Crystal  Symmetry  System  Theory  Remark  Result  experiment
Cs2TiWN4  I-4  -  PBEsol  -  theoretical smallest direct gap 1.638 eV  -
NaNCO  R3m, #160  biaxially strained by +2.4% in the (0001) plane  PBEsol  -  theoretical smallest direct gap 4.542 eV  -
CaSrBa2Li4P4  C2/m, #12  +0.75% [100] uniaxial strain  PBEsol  -  theoretical smallest direct gap 0.875 eV  -
BiN2F5  Immm, #71  -  r²SCAN  -  theoretical smallest direct gap 3.227 eV  -
polar orthorhombic ZrO2  -  biaxially strained by -1.5% in the (010) plane  LDA  -  theoretical smallest direct gap 3.939 eV  unstrained ZrO2 (monoclinic, P21/c): smallest direct gap 5.3 eV (electron energy loss spectroscopy)
SnGeO4  Cm, #8  -  DD-r2SCANH  -  theoretical smallest direct gap 4.275 eV  -
CuAsSeTe  R-3m  -  B3LYP  -  theoretical smallest direct gap 1.304 eV  -
Sr2SI2  R-3m, #166  -  PBEsol+D3(BJ)  -  theoretical smallest direct gap 3.071 eV  -
GaIn7Se4S4  P3m1, #156  biaxially strained by +1.5% in the (0001) plane  HSE06+D3(BJ)  -  theoretical smallest direct gap 1.124 eV  -
sodium lithium gallium fluoride (Na2LiGaF6)  Fm-3m, #225  -  HSE06  -  theoretical smallest direct gap 8.266 eV  -
SbPbF7  P-1, #2  at p = 4 GPa  HSE06  -  theoretical smallest direct gap 5.367 eV; hole mass (harmonic mean over directions) 2.642 m_e  -
zinc telluride (ZnTe)  P6422, #181  biaxially strained by -3.6% in the (11-20) plane  QSGW  -  theoretical smallest direct gap 1.638 eV  unstrained ZnTe (F-43m): band gap 2.26 eV
Sc2SSe2  Immm, #71  -  r2SCAN0  -  theoretical smallest direct gap 2.842 eV  -
rutile SnO2  -  -  HSEsol  -  theoretical smallest direct gap 2.627 eV  band gap 3.47 eV (298 K)
Cu2CdGeTe4  I-42m  +4.5% shear strain between [110] and [001]  rSCAN  doubtful: the gap is so narrow that the bands may be crossed or inverted  theoretical smallest direct gap 0.145 eV  -
indium aluminum sulfide (InAlS3)  P63/mmc, #194  +2% equibiaxial strain in (10-10), other strain components zero  HSE06@PBE  -  theoretical smallest direct gap 1.893 eV  -